Simulation summary

When Bi2Na2S3Te (Cm) is calculated with PBE, the a is 14.28 Å, the lattice parameter b is 4.176 Å, the length of lattice vector c is 7.258 Å, the crystal density is 5.350 g cm⁻³, the average nearest-neighbour interatomic distance is 2.869 Å and the conventional unit cell angle β is 99.49 deg. We ran PET-MAD-S 1.6 (machine-learned potential) on CuAu-ordered Ga2SbAs ((1,1) superlattice) and found that its Hill-averaged shear modulus G_H is 35.03 GPa, its Young's modulus (Voigt–Reuss–Hill average) is 86.94 GPa, its Poisson's ratio (Hill) is 0.241, its estimated Vickers hardness (empirical correlation) is 5.290 GPa, its longitudinal sound velocity v_l (polycrystalline) is 4.354 km s⁻¹ and its polycrystalline transverse sound velocity is 2.544 km s⁻¹. We ran PET-OMAD-S (machine-learned potential) on SnBiPtPd (P3m1) ((3,3) superlattice) and found that its formation energy is -0.41 eV/atom. We ran PW91 on Fe2Pd (I4/mmm) and found that its magnetic moment is 1.94 μB per atom. When HfZrS2Se2 (Pm) is calculated with r2SCAN, the calculated bandgap is 0.70 eV. When a sheet of GeScSbSe4 (two layers, turned 180°, Se over Sb) is calculated with LDA, the electron affinity is 5.11 eV. When FeScBi2O6 (R3) ((2,2) superlattice) is calculated with PBE, the highest spin magnetic moment among all atomic sites is 3.939 μ_B. When Sn2CdMnN2P2 (P3m1) ((2,2) superlattice) is calculated with PBEsol, the crystal density is 5.682 g cm⁻³, the average nearest-neighbour interatomic distance is 2.171 Å, the a is 3.539 Å, the length of lattice vector c is 26.66 Å, the mean shortest distance from Mn to any other atom is 1.911 Å and the mean shortest distance from Cd to any other atom is 2.234 Å. When a free-standing 2D crystal of GaInTe2 (two monolayers in the same orientation, tellurium above tellurium) is calculated with r²SCAN+D4, the bilayer binding energy is 0.116 J m⁻². When TiAlW4 (Cmme) (2 + 2 superlattice) is calculated with PBE, the formation energy is 0.00 eV/atom. When Sn2Ge2SSeTe2 (Pm) ((4,4) superlattice) is calculated with rev-vdW-DF2 (remark: doubtful: the gap is so narrow that the bands may be inverted), the harmonic mean of the directional hole effective masses is 0.229 m0. We ran PET-MAD-S 1.6 (machine-learned potential) on hcp hafnium (P63/mmc) and found that its mean atomic volume is 22.5 Å3/atom. Measurements on it find a volume of 22.38 Å³/atom (diffraction). When GaLi4BSb2 (R-3m) ((2,2) superlattice) is calculated with PBE, the crystal density is 4.226 g cm⁻³, the average nearest-neighbour interatomic distance is 2.707 Å, the a is 4.615 Å, the length of lattice vector c is 44.97 Å, the mean separation ⟨d⟩ between gallium and its 8 closest neighbors is 2.883 Å and the mean separation ⟨d⟩ between boron and its 8 closest neighbors is 2.763 Å. When a free-standing 2D crystal of NbSSe is calculated with rSCAN, the D(E) averaged from about 0.2 eV below to about 0.2 eV above E_F is 0.886 states/eV per atom. When a free-standing 2D crystal of platinum(IV) sulfide is calculated with LDA, the E_vac − E_VBM is 6.56 eV. When Al3SbAs2 (P3m1) is calculated with r2SCAN (remark: doubtful: it includes the strain energy of another functional's geometry), the formation energy is -0.47 eV/atom. We ran LDA on MgAgAs-type PtTiGe and found that its formation energy is -0.91 eV/atom. When a free-standing 2D crystal of BiSbSTe2 (2L, parallel, top-layer Te over bottom-layer Sb) is calculated with PBE+D3(BJ), the calculated minimum vertical band gap is 0.603 eV. When a free-standing 2D crystal of tin(IV) sulfide (two monolayers in the same orientation, sulfur above sulfur) is calculated with r²SCAN+D3(BJ), the E_vac − E_VBM is 7.05 eV. We ran revPBE on WHfN2 (P-6m2) (remark: doubtful: it includes the strain energy of another functional's geometry) and found that its formation energy is -0.70 eV/atom. We ran HSE06@PBE on a free-standing 2D crystal of Bi2Se2Te and found that its calculated bandgap is 1.67 eV. When Pt2NiCoFe4 (Pmmm) ((2,2) superlattice) is calculated with SevenNet-l3i5 (machine-learned potential), the formation energy is -0.20 eV/atom. We ran optB88-vdW on a free-standing 2D crystal of Ga2SeS (remark: doubtful) and found that its electron affinity is 4.28 eV. When a free-standing 2D crystal of MoSeTe (2L, parallel, top-layer Te over bottom-layer Mo) is calculated with MACE-MPA-0+D3(BJ) (machine-learned potential), the bilayer binding energy is 0.542 J m⁻². When a free-standing 2D crystal of GaInSeTe (2L, parallel, top-layer Te over bottom-layer In) is calculated with LDA, the calculated bandgap is 0.89 eV. When a free-standing 2D crystal of BeSiCS (two monolayers in the same orientation, sulfur above sulfur) is calculated with PBE+D3(BJ), the bilayer binding energy is 0.391 J m⁻². When Ni2PtRuSi2Ge2 (Pm) ((1,1) superlattice) is calculated with r2SCAN (remark: doubtful: the average over energy may be far from the value at the Fermi level itself, and can even change the other way), the D(E) averaged from about 0.4 eV below to about 0.4 eV above E_F is 0.329 states/eV per atom. When a sheet of GeSb2Se4 is calculated with HSE06, the calculated bandgap is 0.29 eV. We ran PBE0@PBE on a sheet of SnBiSbS4 (two layers, parallel, S over Sb) (remark: doubtful) and found that its electron affinity is 4.77 eV. When NbZrCN (P4/mmm) ((3,3) superlattice) is calculated with PBE, the formation energy is -1.04 eV/atom. When CoPd3SeSTe2 (P3m1) ((1,1) superlattice) is calculated with r2SCAN, the mean atomic volume is 18.7 Å3/atom. When Hf4CN (Cmmm) ((1,1) superlattice) is calculated with PBE, the mean separation ⟨d⟩ between carbon and its 6 closest neighbors is 2.265 Å.